Calculated properties

[PBE] WSeS, ultrathin sheet: lattice parameter a = 3.253 angstrom, average nearest-neighbour interatomic distance = 2.465 angstrom, out-of-plane distance between the outermost atoms = 3.250 angstrom
[PBEsol] Cd2Zn3SeTe4 (R3m): lattice parameter a = 4.350 angstrom, c = 53.49 angstrom, ρ = 5.743 g cm⁻³, average nearest-neighbour interatomic distance = 2.631 angstrom, shortest Zn–neighbor distance in the first coordination shell = 2.622 angstrom, maximum distance from Zn to its first-shell neighbors = 2.649 angstrom
[PBE] Zr₂Ti₃N₅ (R3̄m), uniaxial strain ε = +1% along [11̄00]: lattice parameter a = 3.135 angstrom, c = 37.85 angstrom, ρ = 6.159 g cm⁻³, average nearest-neighbour interatomic distance = 2.179 angstrom, shortest Zr–neighbor distance in the first coordination shell = 2.258 angstrom, maximum distance from Zr to its first-shell neighbors = 2.268 angstrom
[PBE] InGa4P3As2 (R3m), +1% uniaxial strain along [0001]: lattice parameter a = 4.011 angstrom, c = 50.01 angstrom, ρ = 4.551 g cm⁻³, average nearest-neighbour interatomic distance = 2.446 angstrom, shortest P–neighbor distance in the first coordination shell = 2.401 angstrom, maximum distance from P to its first-shell neighbors = 2.585 angstrom
[PBEsol] InPb₂NbO₆ (P4/mmm): lattice parameter a = 4.084 angstrom, c = 8.232 angstrom, ρ = 8.687 g cm⁻³, average nearest-neighbour interatomic distance = 2.151 angstrom
[PBEsol] Ba₂SrTi₃O₉ (Amm2), under biaxial strain of -1.6% in the (001) plane: lattice parameter a = 3.872 angstrom, length of lattice vector b = 5.517 angstrom, c = 17.01 angstrom, ρ = 5.939 g cm⁻³, strain component in the direction normal to (001) = 1.016 %
[PBEsol] Sc₃Al₂InN₆ (C2/m), under biaxial strain of +1.5% in the (001) plane: lattice parameter a = 9.964 angstrom, length of lattice vector b = 4.449 angstrom, c = 6.185 angstrom, ρ = 4.975 g cm⁻³, average nearest-neighbour interatomic distance = 2.109 angstrom, shortest N–neighbor distance in the first coordination shell = 2.017 angstrom
[PBE] ZrTa₂N₃ (C2/m), 2.5 GPa: lattice parameter a = 13.75 angstrom, length of lattice vector b = 3.160 angstrom, c = 6.299 angstrom, ρ = 12.35 g cm⁻³, average nearest-neighbour interatomic distance = 2.198 angstrom, shortest Zr–neighbor distance in the first coordination shell = 2.250 angstrom
[rev-vdW-DF2] MnI₂ (C2/m), uniaxial strain ε = +3.6% along [010]: lattice parameter a = 7.037 angstrom, length of lattice vector b = 4.230 angstrom, c = 6.690 angstrom, ρ = 5.149 g cm⁻³, average nearest-neighbour interatomic distance = 2.869 angstrom, shortest Mn–neighbor distance in the first coordination shell = 2.869 angstrom [observed: unstrained MnI2 (hexagonal, P-3m1): density 5.04 g/cm³ (298 K)]
[PBE] TiBi₂S₆ (Fdd2), under biaxial strain of -1.5% in the (001) plane: lattice parameter a = 7.261 angstrom, length of lattice vector b = 16.73 angstrom, c = 20.68 angstrom, ρ = 3.480 g cm⁻³, average nearest-neighbour interatomic distance = 2.246 angstrom, shortest Bi–neighbor distance in the first coordination shell = 2.506 angstrom
[r²SCAN] Ga₅AlN₄As₂ (P3m1): lattice parameter a = 3.432 angstrom, c = 17.25 angstrom, ρ = 5.484 g cm⁻³, average nearest-neighbour interatomic distance = 2.019 angstrom
[r²SCAN] ZrNb₅C₆ (R32), 3 GPa: lattice parameter a = 5.342 angstrom, c = 17.20 angstrom, ρ = 7.357 g cm⁻³, average nearest-neighbour interatomic distance = 2.226 angstrom, average distance from the Zr site to its 6 nearest neighbors = 2.353 angstrom
[PBE] AgCuSn (I4/mmm), -2.4% uniaxial strain along [110]: lattice parameter a = 4.197 angstrom, c = 12.87 angstrom, ρ = 8.505 g cm⁻³, average nearest-neighbour interatomic distance = 2.746 angstrom, shortest Sn–neighbor distance in the first coordination shell = 2.805 angstrom, maximum distance from Sn to its first-shell neighbors = 3.020 angstrom
[PBEsol] SiGe (Imm2), under biaxial strain of -0.5% in the (001) plane: lattice parameter a = 3.897 angstrom, length of lattice vector b = 6.739 angstrom, c = 6.806 angstrom, ρ = 3.743 g cm⁻³, average nearest-neighbour interatomic distance = 2.371 angstrom, shortest Si–neighbor distance in the first coordination shell = 2.362 angstrom
[r²SCAN] BaPb₃ (R3̄m): lattice parameter a = 7.393 angstrom, c = 26.10 angstrom, ρ = 9.180 g cm⁻³, average nearest-neighbour interatomic distance = 3.381 angstrom, shortest Ba–neighbor distance in the first coordination shell = 3.697 angstrom, maximum distance from Ba to its first-shell neighbors = 3.758 angstrom [observed: a = 7.291, c = 25.644 Å (diffraction), density 9.62 g/cm³ (Mg3In type, single crystal, X-ray density, single-crystal X-ray diffraction)]
[PBE] V₂RhB₂ (Pnnm): lattice parameter a = 7.166 angstrom, length of lattice vector b = 9.273 angstrom, c = 3.065 angstrom
[PBEsol] Ba₂Fe₄P₃Br₃ (Amm2): lattice parameter a = 5.175 angstrom, length of lattice vector b = 7.702 angstrom, c = 13.30 angstrom, ρ = 5.206 g cm⁻³, average nearest-neighbour interatomic distance = 2.463 angstrom, shortest P–neighbor distance in the first coordination shell = 2.225 angstrom
[PBE] Al3P2As (Imm2): lattice parameter a = 3.948 angstrom, length of lattice vector b = 11.85 angstrom, c = 5.584 angstrom, ρ = 2.770 g cm⁻³, average nearest-neighbour interatomic distance = 2.400 angstrom
[PBEsol] Fe3Co7 (Amm2): lattice parameter a = 4.044 angstrom, length of lattice vector b = 2.451 angstrom, c = 21.32 angstrom, ρ = 9.119 g cm⁻³, average nearest-neighbour interatomic distance = 2.440 angstrom, shortest Fe–neighbor distance in the first coordination shell = 2.451 angstrom
[PBE+U] CaNi₂B₂O₆ (I4̄2m): lattice parameter a = 8.987 angstrom, c = 6.603 angstrom
[PBE+U] Mn₂Re₂O₇ (I4₁/amd): lattice parameter a = 7.207 angstrom, c = 10.25 angstrom
[LDA] FeAsS (P2₁/c): lattice parameter a = 5.630 angstrom, length of lattice vector b = 5.560 angstrom, c = 5.654 angstrom, ρ = 6.604 g cm⁻³, average nearest-neighbour interatomic distance = 2.211 angstrom, cell angle beta (conventional cell) = 112.3 degrees [observed: a = 5.761, b = 5.684, c = 5.767 Å (single crystal, 298 K, single-crystal X-ray diffraction, on the paper's own axes), density 6.1 g/cm³ (arsenopyrite, 298 K)]
[PBE+D3(BJ)] LiOH (Cmcm): lattice parameter a = 2.921 angstrom, length of lattice vector b = 10.39 angstrom, c = 2.934 angstrom, ρ = 1.786 g cm⁻³, average nearest-neighbour interatomic distance = 1.290 angstrom, shortest Li nearest-neighbor distance = 1.935 angstrom [observed: LiOH (tetragonal, P4/nmm): density 1.46 g/cm³ (298 K)]
[PBE+D3(BJ)] VSTe (R3m), 2 GPa: lattice parameter a = 3.316 angstrom, c = 17.94 angstrom, ρ = 6.139 g cm⁻³, average nearest-neighbour interatomic distance = 2.446 angstrom, average distance from the V site to its 3 nearest neighbors = 2.327 angstrom